First-principles data

* Cd4As2I3 (Pa-3): HSE06+D3 calculated E_g (direct) 2.31 eV
* K2Hg(CN)4 (Fd-3m): GGA-PBE calculated E_g (direct) 5.94 eV
* rock-salt AgBr, at the r²SCAN equilibrium geometry: HSE06 with spin-orbit coupling calculated E_g (direct) 3.58 eV; vs observed: AgBr (phase not stated): smallest direct gap = 4.44 eV (4.2 K, exciton peak plus binding energy, optical absorption)
* Na2Be4(B2O5)(BO3)2 (P1): HSE calculated E_g (direct) 6.83 eV
* Na2MnGe2Se6 (I4/mcm): BEEF-vdW calculated E_g (direct) 1.30 eV
* beta-Na2S2 (P63/mmc): PBE0 calculated E_g (direct) 3.08 eV
* YCd4O(BO3)3 (Cm): BLYP calculated E_g (direct) 2.02 eV
* thenardite-type Ag2SO4: PBE0 calculated E_g (direct) 4.04 eV
* SrIn2As2 (P63/mmc): r²SCAN+D4 calculated E_g (direct) 0.09 eV
* rock-salt LaP: r²SCANh calculated E_g (direct) 0.71 eV
* ZrSiO4 (I41/amd), on the r2SCAN structure: r²SCAN0 calculated E_g (direct) 7.91 eV
* Tl2O (R-3m): HSE06, corrected for spin-orbit coupling calculated E_g (direct) 1.25 eV
* Cd4P2I3 (Pbca), on the r2SCAN+rVV10 structure: r²SCAN0 calculated E_g (direct) 3.32 eV
* chalcopyrite CuGaSe2, at the r²SCAN equilibrium geometry: PBEsol-1/2 calculated E_g (direct) 1.20 eV; vs observed: band gap = 1.7 eV (chalcopyrite, 298 K)
* Rb2TeI6 (Fm-3m), after r2SCAN+rVV10 structural relaxation: HISS calculated E_g (direct) 2.22 eV
* BaPd(IO3)4 (P1), on the r2SCAN structure: HSE06 with spin-orbit coupling calculated E_g (direct) 3.82 eV; vs observed: band gap = 1.97 eV (UV-vis diffuse reflectance)
* perovskite BaZrS3 (Pnma), on the r2SCAN+rVV10 structure: G0W0@HSE06 calculated E_g (direct) 2.24 eV; vs observed: band gap = 1.88 eV (powder, diffuse reflectance)
* ordered GaSn0.5Ge0.5S3 (Fdd2), after r2SCAN+rVV10 structural relaxation: r²SCANh calculated E_g (direct) 2.14 eV
* tetragonal SnO: r²SCAN0 calculated E_g (direct) 3.65 eV; vs observed: smallest direct gap = 2.27 eV
* CaTiSiO5 (C2/c): B3LYP calculated E_g (direct) 4.99 eV
* K3Cr2P3S12 (P21/c): AM05 (remark: it relaxed far from the starting structure) calculated E_g (direct) 1.47 eV
* Pb2V2O5(SeO3)2 (P-1): HSE06+D3 calculated E_g (direct) 3.75 eV
* Sm4GaSbS9 (Aea2), at the r²SCAN equilibrium geometry: DD-r²SCANH (remark: 4f levels left out) calculated E_g (direct) 3.41 eV; vs observed: optical gap = 2.23 eV (orthorhombic)
* CsLaP4O12 (P21): r²SCAN0 calculated E_g (direct) 8.34 eV